DFT results

cation-first AlAs/GaAs interface with GaAs under −1% strain
functional: VASP (LAK)
remark: positive if it keeps its carrier in the second material
offset between the valence band maxima: 0.589 eV
conduction band edge discontinuity at the interface: -0.0437 eV

AlH3 (Fd-3m)
functional: r²SCAN
ρ: 1.09 g cm⁻³
decomposition energy ΔEd (compound minus competing phases): 10 meV/atom
E_coh: 2.71 eV/atom
experiment: AlH3 (R-3c): cohesive energy = 2.67 eV per atom; AlH3 (α, R-3c): density = 1.477 g/cm³

scheelite-type CaMoO4 (I41/a)
functional: r²SCAN+rVV10
ρ: 4.34 g cm⁻³
decomposition energy ΔEd (compound minus competing phases): -207 meV/atom
E_coh: 6.06 eV/atom
experiment: density = 4255 kg/m³ (tetragonal 4/m, single crystal)

Sr2CaB2O6 (C2/m, #12)
functional: r²SCAN
heat of formation: -3.11 eV/atom

PbThI6 (Amm2)
functional: r²SCAN+rVV10
ρ: 6.49 g cm⁻³
decomposition energy ΔEd (compound minus competing phases): 27 meV/atom
E_coh: 3.39 eV/atom

KTaO3 (potassium tantalate) (Pm-3m, #221)
functional: r²SCAN with spin-orbit coupling
r²SCAN conduction-band-edge Rashba constant: 0.00 eV Å
valence-band-edge valley splitting calculated with r²SCAN: 0.000 meV

Be3K2S4 (P-4m2, #115)
functional: r²SCAN
ρ: 2.37 g cm⁻³
decomposition energy ΔEd (compound minus competing phases): 254 meV/atom
E_coh: 3.83 eV/atom

Al2IrLi(3 3 1) surface (Fm-3m, #225)
functional: GGA-PBE
surface energy per unit area: 1.38 J/m²

Au9Mg (P2/m, #10)
functional: r²SCAN
volume: 17.5 Å³ per atom

Ti2Sb(0 0 1) surface (I4/mmm, #139)
functional: r²SCAN
work function φ: 3.54 eV

FrSbO3 (R-3, #148)
functional: HSE06+D3
calculated energy band gap: 4.34 eV

PbUO4 (lead uranate) (R-3m, #166)
functional: r²SCAN
calculated energy band gap: 1.95 eV

monoclinic lanthanum disulfide, H_i
functional: the study of a defect (r²SCAN, against HSE06's band edges)
E_form (mid-gap Fermi level, growth conditions favoring the defect): 1.23 eV

Ba3P2 (barium phosphide) (R-3c, #167)
functional: HSE06
calculated energy band gap: 1.48 eV

Cu7Ba2Sb (P312, #149)
functional: r²SCAN
ρ: 6.61 g cm⁻³
decomposition energy ΔEd (compound minus competing phases): 148 meV/atom
E_coh: 3.58 eV/atom
density of states at the Fermi energy: 0.33 per eV per atom

YCuCl4 (I41/a)
functional: HSE06
calculated energy band gap: 3.90 eV

In3La7Sr2N3 (Cmmm, #65)
functional: GGA-PBE
ρ: 6.12 g cm⁻³
E_coh: 4.51 eV/atom
density of states at the Fermi energy: 0.55 per eV per atom

SnSe, doped with 10^19 cm⁻³ Na, grown at 400 °C with anion share 1
functional: HSE (33% exact exchange)
EA − EV: 0.00300 eV

Pb3Pd (Cmce, #64)
functional: r²SCAN+rVV10
total magnetic moment per atom: 0.00 μ_B/atom

PbY3 (Pm-3m, #221)
functional: GGA-PBE
heat of formation: -0.28 eV/atom

B2 PdZr(2 1 1) surface
functional: r²SCAN+rVV10
work function φ: 3.77 eV

InCl (indium(I) chloride) (Fm-3m, #225)
functional: r²SCAN+rVV10
volume: 31.5 Å³ per atom
experiment: InCl (P213): volume = 29.56 Å³/atom (diffraction)

BN (Fmm2)
functional: r²SCAN+rVV10
volume: 8.9 Å³ per atom
experiment: BN (F-43m): volume = 5.91 Å³/atom (diffraction)

Sn3AuSr(1 1 0) surface (I4mm, #107)
functional: GGA-PBE
work function φ: 3.64 eV